First-principles data

Formula; Space group; System; Method; Remark; Result; observed
Ba2AuIn7; P-4m2, No. 115; -; PBEsol; doubtful; electronic DOS in a window of about ±0.2 eV centered on the Fermi energy 0.355 states/eV per atom; -
α-Sr2VO4; -; +1.5% biaxial strain in the (001) plane, other dimensions held; mBEEF; -; net magnetization 0.14 μB/atom; -
CdI3; C2; +1.6% biaxial strain in the (100) plane; r2SCAN; -; computed bandgap energy 2.19 eV; -
C15 NpRu2; -; -; rVV10; doubtful; V/N 18.0 Å³/atom; volume 17.20 Å³/atom (diffraction)
Ti2TaC; P63/mmc, No. 194; at 20 GPa; PET-MAD-S 1.6 (machine-learned potential); -; V/N 12.9 Å³/atom; -
cation-ordered rock-salt trilithium niobate; -; -; GW (G0W0@r2SCAN); -; "computed direct band gap 6.334 eV; median photon energy of the optical transitions 11.08 eV"; -
HgZn2SeTe2; C222, No. 21; -; r2SCAN; -; electronic DOS in a window of about ±0.2 eV centered on the Fermi energy 0.016 states/eV per atom; -
yavapaiite-type SrGeP2O8; C2/m, No. 12; -1.2% biaxial strain in the (001) plane; r2SCAN; -; "distance from P to its farthest first-shell neighbor 1.550 Å; εzz (z normal to the (001) plane) 0.659 %"; -
downeyite (selenium(IV) oxide); -; +2.25% shear strain between [110] and [001]; B3LYP; -; "computed direct band gap 5.628 eV; median photon energy of the optical transitions 8.948 eV"; -
chalcopyrite CuBSe2; -; +1% biaxial strain in the (100) plane, other dimensions held; HSE06; -; "strong optical absorption onset E_onset at 10 μm⁻¹ 3.572 eV; reflectance R at λ = 589 nm 23.14 %; n at 589 nm 2.853; imaginary refractive index (589 nm) 0.000; n at 193 nm 2.048; imaginary refractive index (193 nm) 1.601"; -
Ba2HfOS3; Immm, No. 71; +0.5% biaxial strain in the (001) plane; PBEsol; -; "strain-induced change in total energy 0.674 meV per atom; average of the two in-plane principal stresses (tension taken as positive) 0.989 GPa"; -
Hg7Se6Te; R3m, No. 160; -; r2SCAN; -; "lattice parameter a 4.419 Å; cell length c 75.77 Å; D_calc 7.797 g cm⁻³; mean distance to the closest neighbouring atom 2.689 Å; shortest bond length from Se to its first coordination sphere 2.655 Å; distance from Se to its farthest first-shell neighbor 2.698 Å"; -
Sr4CuAuBi2; P4/mmm, No. 123; -; MACE-MPA-0 (machine-learned potential); -; "second-order elastic constant C44 12.61 GPa; Poisson's ratio (Voigt–Reuss–Hill average) 0.259; longitudinal wave velocity of the polycrystalline aggregate 2.684 km/s; transverse sound velocity vt of the polycrystalline aggregate 1.532 km/s; Debye temperature (elastic) 159.6 K"; -
C6H16I2N2Pd; C2/c, No. 15; at 2 GPa; rVV10; -; V/N 9.8 Å³/atom; C6H16I2N2Pd (C2/c) at ambient pressure: volume 10.84 Å³/atom (100 K, diffraction)
In6AsSb5; Pmm2; on the lattice of Ga6AsSb5; TASK; -; computed direct band gap 1.194 eV; -
In2Ga2AsSb3; R-3m, No. 166; -; optPBE-vdW; -; formation energy 0.01 eV per atom; -
CrIr2Ni; I-4m2, No. 119; -; TASK; -; computed bandgap energy 0.00 eV; -
Nb2Co4Pt3; P-3m1, No. 164; -; r2SCAN; doubtful; V/N 14.1 Å³/atom; -
SrRuCoO6; P-31m, No. 162; -; PET-OMat-S (machine-learned potential); -; V/N 13.4 Å³/atom; -
Cd2SeTe; P4/nmm, No. 129; +1.5% uniaxial strain along [100]; TM; -; electronic DOS in a window of about ±0.2 eV centered on the Fermi energy 0.268 states/eV per atom; -
Ag2Se3; Immm, No. 71; -; PBEsol; -; formation energy 0.10 eV per atom; -
CaZn2Si2; I4/mmm, No. 139; -; LDA; -; electronic DOS in a window of about ±0.2 eV centered on the Fermi energy 0.206 states/eV per atom; -
SiGe; P-6m2, No. 187; -0.75% biaxial strain in the (10-10) plane; HSE06; -; computed bandgap energy 1.04 eV; Si0.5Ge0.5 (alloy, amorphous): optical gap 1.43 eV (film, hydrogenated a-Si,Ge:H, about 50 at.% Ge, magnetron sputtered, Tauc plot)
Hg3ZrSe2Br6; P21/c, No. 14; -; HSE06; -; formation energy -0.97 eV per atom; -